Computed values

Calculations on stannite Cu$_2$ZnSiTe$_4$ with GLLB-SC yield a computed band gap of 0.97 eV. In experiments on it, the band gap is 1.47 eV (tetragonal). With HISS+SOC, we obtain for intermetallic V$_3$Ta$_2$Al [#123] (in the unit cell of V$_3$W$_2$Al) a computed band gap of 0.00 eV. With r²SCAN, we obtain for Ti$_5$Al$_3$C (titanium aluminum carbide) [#193] a computed band gap of 0.00 eV. With M06-2X, we obtain for MgPb$_2$S$_2$Se [#107] a computed band gap of 3.68 eV. With r²SCAN, we obtain for intermetallic Cr$_2$Co [#227] a computed band gap of 0.00 eV. Calculations on Ga3BN2Sb2 [Pm] with HISS yield a computed band gap of 0.00 eV. With mBEEF, we obtain for CdTiN$_2$ (cadmium titanium nitride) [#141] (in the unit cell of CdHfN$_2$) a computed band gap of 0.50 eV. Calculations on Li$_2$HgSiSe$_3$Te [#8] with HSE06 yield a computed band gap of 1.84 eV. With rSCAN, we obtain for Hg$_6$S$_4$SeTe [#156] a computed band gap of 0.00 eV. With rVV10, we obtain for ordered Zr$_{0.5}$Hf$_{0.5}$SeTe [#10] (uniaxial ε_[100] = +3%, ε$_⊥$ = 0) a computed band gap of 0.00 eV. With HSE06, we obtain for Ga2B2P3Sb [R3m] (+4.5% biaxial strain in the (0001) plane) a computed band gap of 0.83 eV. Calculations on GdNbO4 [C2/c] with DD-PBE0 (remark: doubtful: the k-points may have missed a band edge, or a crossing of bands) yield a computed band gap of 5.40 eV. As measured, it has a band gap of 4.93 eV (monoclinic fergusonite, powder, UV-vis diffuse reflectance). With HSE06+D3, we obtain for C18H4F4N4S4 [P-1] (at 1 GPa) a computed band gap of 1.83 eV. Calculations on CSe$_2$ (carbon diselenide) [#64] with HSE06 yield a computed band gap of 2.57 eV. Calculations on LaCu5 [F-43m] with optB86b-vdW yield a computed band gap of 0.00 eV. Experiment gives LaCu5 (Haucke compound, P6/mmm) a band gap of 0 eV (a metal, no gap). Calculations on orpiment (arsenious sulfide) [#14] ([001] axis strained uniaxially by -3.6%) with GW (G0W0@HSE06) yield a computed band gap of 2.99 eV. Experimentally, unstrained As2S3 (monoclinic, P21/c) has a band gap of 2.5 eV.